First-principles data

We ran PBE on orthorhombic InSrGe (Pnma) (+2% uniaxial strain along [100]) and found that its density of states within about 0.4 eV of the Fermi level is 0.360 states/eV per atom, its energy relative to the unstrained cell is 2.186 meV/atom and its uniaxial stress, positive in tension is 1.169 GPa.
When ZrGe2SiO8 (Cmm2) is calculated with LDA, the formation energy is -2.60 eV per atom.
When SnSSe (Pc) is calculated with PBEsol, the formation energy is -0.29 eV per atom.
We ran SevenNet-0 (machine-learned potential) on HfNbCN (P4/mmm) (remark: without LO-TO splitting) and found that its highest zone-center phonon is 449 cm⁻¹.
We ran PBEsol on monoclinic NbTaY2O8 (C2) and found that its lattice constant a is 6.963 Å, its lattice constant b is 10.90 Å, its lattice constant c is 5.046 Å, its density is 6.644 g/cm³, its mean distance to the nearest neighbour is 1.957 Å and its β of the conventional cell is 130.9 °.
We ran PBEsol on monoclinic MgSiO3 (Cm) (+1.5% biaxial strain in the (100) plane) and found that its longest distance from Mg to its first shell of neighbours is 2.364 Å and its strain normal to the (100) plane is -2.874 %.
When orthorhombic HfO2 (Pca21) (+1.6% biaxial strain in the (010) plane) is calculated with PBEsol, the volume is 11.1 Å³ per atom. Measurements on unstrained HfO2 (P21/c) find a volume of 11.53 Å³/atom (diffraction).
We ran PBEsol on trigonal ZrHfGeO6 (P3m1) (remark: doubtful: it includes the strain energy of another functional's geometry) and found that its formation energy is -2.67 eV per atom.